Simulation summary

Within DFT-r2SCAN, CsInSe2 (I-4m2) is found to have a computed energy band gap of 1.48 eV. Experiment gives CsInSe2 (phase not stated) a band gap of 2.81 eV. Within TM, MgCdSTe (Pmm2, no. 25) (ε_biax = -2.25% in the (100) plane) is found to have a volume of 27.8 A^3/atom. MgZnS2 (I-42d) was studied in r2SCAN+D3(BJ), where its low-frequency dielectric constant equals 7.2. Within HSE06+D3, AsOCl (P4/nmm) (remark: doubtful: two programs disagree under rev-vdW-DF2) is found to have a c of 7.871 angstrom. Within GFN1-xTB (tight binding), Al2Ga2As3Sb (Fmm2, no. 42) is found to have a Hill shear modulus of 22.64 GPa, a VRH Young's modulus of 60.49 GPa, a Poisson's ratio νH in the Hill approximation of 0.336, a Vickers hardness HV from an empirical formula of 3.418 GPa, a polycrystalline P-wave velocity of 4.419 km/s and a transverse acoustic velocity vT in polycrystalline form of 2.196 km/s. Within DFT-r2SCAN, InS (Pnnm, no. 58) (ε_biax = -2.4% in the (100) plane) is found to have a volume of 24.9 A^3/atom. When unstrained InS (Pnnm) is measured, the volume is 23.29 Å³/atom (diffraction). Within vdW-DF3-opt2, Nb2Ta3TiC6 (P3m1, no. 156) is found to have a volume of 10.9 A^3/atom. Zn4CdSe3Te2 (R3m, no. 160) was studied in PET-MAD-S 1.6 (machine-learned potential), where its incompressibility equals 51 GPa. Hg4CdSe2Te3 (I-4m2, no. 119) was studied in DFT-PBEsol (remark: without LO-TO splitting), where its top zone-centre optical mode equals 156 cm-1. CaAuIn2 (Cmcm) was studied in optB88-vdW, where its DOS near EF (about ±0.4 eV) equals 0.341 states/eV per atom. wurtzite AlN (P6_3mc, no. 186) was studied in DFT (LDA), where its computed direct band gap equals 4.275 eV. Experiment gives it a band gap of 6.0 eV (hexagonal). Within DFT-r2SCAN, Cu5Rh (Cmmm, no. 65) is found to have a volume of 11.9 A^3/atom. Within DFT-r2SCAN, CuAuF6 (R-3, no. 148) is found to have a lowest zone-center optical phonon frequency (negative if imaginary) of 78.04 cm-1. Ag3SiF7 (Cm, no. 8) was studied in DFT (LDA), where its electron effective mass equals 0.68 m0. Within DFT (LDA), C11b AlCr2 (I4/mmm, no. 139) is found to have a DOS near EF (about ±0.2 eV) of 0.830 states/eV per atom and a Fermi-surface average of vF of 2.794 10⁵ m/s. W2NiAl3 (R-3m) was studied in optB88-vdW, where its computed energy band gap equals 0.00 eV. Within GFN1-xTB (tight binding), CaCu2Cl4 (P-42m, no. 111) is found to have a lowest zone-center optical phonon frequency (negative if imaginary) of 45.12 cm-1. Within WC, Ni2AgMo (I-4m2, no. 119) (using the MoRuNi2 cell parameters) is found to have a net magnetization of 0.00 μB per atom. Within DFT-r2SCAN, HgCaSe2 (R-3m, no. 166) is found to have a density of 6.551 g/cm3, a mean nearest-neighbor separation of 2.920 angstrom, an a of 4.197 angstrom, a c of 19.87 angstrom and an average Hg-site bond length (6 nearest neighbors) of 2.904 angstrom. W2V2Si3Ge (Pm) (on the lattice of W2Ti2Si3Ge) was studied in DFT-HSE06, where its computed energy band gap equals 0.00 eV. YLa3S6 (P3m1, no. 156) (ε_biax = -0.5% in the (11-20) plane) was studied in DFT-HSE06, where its computed direct band gap equals 3.083 eV. CsRb3Au2Bi2 (Pm) was studied in DFT-r2SCAN, where its electron effective mass equals 0.24 m0. Within DFT-PBEsol, Hf3TiIr4 (Imm2) is found to have a volume of 16.4 A^3/atom. Within DFT-PBEsol, SrPb3O4 (Pm-3m, no. 221) is found to have an incompressibility of 99 GPa. ZrTi4C4 (I4/m, no. 87) was studied in DFT-HSE06, where its DOS near EF (about ±0.2 eV) equals 0.211 states/eV per atom. Within DD-RSH-CAM, rock salt CaO is found to have a computed direct band gap of 7.412 eV. As measured, CaO (Fm-3m) has a smallest direct gap of 6.88 eV (NaCl type, single crystal, 2 K, direct gap at X point). Within r2SCAN+D3(BJ), AuCs3I2 (I4/mmm, no. 139) is found to have an E_f of -1.38 eV per atom. Within DFT (LDA), MgPdPtZr (F-43m, no. 216) is found to have a computed energy band gap of 0.00 eV. ZnIn2SnP4 (I-42m) was studied in MACE-MPA-0 (machine-learned potential), where its Hill shear modulus equals 29.11 GPa, its VRH Young's modulus equals 76.43 GPa, its C11 equals 92.07 GPa, its C12 equals 54.60 GPa, its C13 equals 56.40 GPa and its C33 equals 93.58 GPa. RuV2TiN4 (P-3m1, no. 164) was studied in DFT-r2SCAN, where its phonon-limited in-plane resistivity ρab at 300 K equals 30.64 μΩ-cm, its 300 K lattice-scattering resistivity along c equals 251.8 μΩ-cm, its electron-phonon interaction constant lambda equals 0.619 and its electron mean free path at 300 K equals 2.938 nm. Within HISS, YAu2Zn3 (P6/mmm) is found to have a volume of 18.0 A^3/atom. Within r2SCAN+D3(BJ), scheelite-type HfSiO4 (I41/a) is found to have a computed direct band gap of 5.606 eV.